At the PBE+D3(BJ) level, BiSbSe2I2 (Pmn21) (-2.25% biaxial strain in the (010) plane) shows an E_strain of 5.521 meV per atom and an avg. in-plane stress (+ = tension) of -1.328 GPa.
At the PBE+D3(BJ) level, CuBiO2 (P4mm) shows a Debye temperature derived from elastic moduli of 211.8 K.
According to DFT (PBEsol), Co2GeS2Se (P21) (-2.4% biaxial strain in the (010) plane) has a volume per atom of 13.5 Å³/atom.
According to DFT (PBE), Ge3SnTi2O9 (P4/mmm) has a conduction-band effective mass of 0.30 mₑ.
At the HSE06@PBE level, ordered In0.5Ga0.5N (P3m1) (external pressure of 6 GPa) shows a calculated band-gap energy of 1.38 eV. In experiments on In0.5Ga0.5N (alloy, wurtzite, P63mc), the band gap is 1.75 eV (film, 295 K, optical absorption).
At the r2SCAN meta-GGA level, Sr2ZrRuO6 (I4/m) ((001)-plane biaxial strain: -1.5%) shows a unit-cell edge length a of 5.582 Å, a unit-cell parameter c of 8.206 Å, a ρ_calc of 6.021 g/cm3, a mean NN distance of 2.110 Å, a shortest Zr–neighbor distance in the first coordination shell of 2.053 Å and a longest Zr–neighbour distance in the first coordination sphere of 2.092 Å.
At the MACE-MPA-0 (machine-learned potential) level, Tl2LiInCl6 (P-3m1) shows a formation energy per atom of -1.34 eV atom⁻¹.
According to AM05, CaMnSSe (Cm) (-0.8% [100] uniaxial strain) has a magnetic moment of 0.00 μ_B/atom.
At the MACE-MPA-0 (machine-learned potential) level, Ti2NbCN2 (P-3m1) shows an arithmetic mean of the Voigt and Reuss shear moduli of 172.7 GPa, a modulus of elasticity (Hill average) of 433.0 GPa, a C11 of 517.8 GPa, a C12 of 170.4 GPa, a C13 of 199.9 GPa and a C33 of 465.4 GPa.
At the vdW-DF level, Ti2N2O (Cmc21) (-3% uniaxial strain along [100]) shows an E_strain of 4.769 meV per atom and a uniaxial stress (+ tensile, − compressive) of -2.920 GPa.
According to DFT (PBE), PdCo2 (P-3m1) has a magnetic moment of 1.27 μ_B/atom.
According to DFT (PBE), ordered RuGe0.75Sn0.25 (R3) (remark: doubtful: the gap is so narrow that the bands may be crossed or inverted) has a calculated Eg (direct) of 0.154 eV.